First-principles data

Calculations on tetragonal Rb₂AsOF₅ (I4mm) with DFT (r2SCAN) yield a volume of 17.3 Å³/atom.
Calculations on rhombohedral SrSc₂SnO₆ (R3) with MACE-MPA-0 (machine-learned potential) yield a volume of 13.2 Å³/atom.
With r2SCAN+D3(BJ), we obtain for monoclinic Bi₂Sb₄SeTe₈ (C2/m) a volume of 32.9 Å³/atom.
With DFT-PBEsol, we obtain for monoclinic AgBS₂ (C2/c) a volume of 19.2 Å³/atom.
With DFT-PBEsol, we obtain for tetragonal Sc₃PdGa₂ (P4/mmm) a volume of 17.9 Å³/atom.
With DFT-PBEsol, we obtain for NdBiSbO4I (I4/mmm) a volume of 17.9 Å³/atom.
With r2SCAN+SOC, we obtain for tetragonal La₂Pd₂Sn (P4/mbm) a volume of 24.8 Å³/atom.
Calculations on tetragonal MgZr₂Ir₃ (P4/mmm) with r2SCAN+SOC yield a volume of 17.0 Å³/atom.
Calculations on tetragonal TaCo₈ (I4/mmm) with EAM (force field) yield a volume of 11.8 Å³/atom.
With DFT-PBEsol, we obtain for Mg5RhHg (C2/m) a volume of 20.0 Å³/atom.
With DFT-PBEsol, we obtain for orthorhombic Hf₃GaO (Cmcm) a volume of 15.9 Å³/atom.
With HISS, we obtain for tetragonal indium monosulfide (InS) (I4/mcm) a volume of 25.5 Å³/atom. When InS (Pnnm) is measured, the volume is 23.29 Å³/atom (diffraction).
With PET-OMat-S (machine-learned potential), we obtain for orthorhombic Fe₃N₂ (Pnma) a volume of 8.7 Å³/atom.
Calculations on tetragonal Mg₅SSe₄ (I-4) with DFT (r2SCAN) yield a volume of 25.5 Å³/atom.
With DFT-PBEsol, we obtain for HfGe2BiO8 (I-4m2) a volume of 12.4 Å³/atom.
With r2SCAN+SOC, we obtain for SrCu2In5 (C2/m) a volume of 22.9 Å³/atom.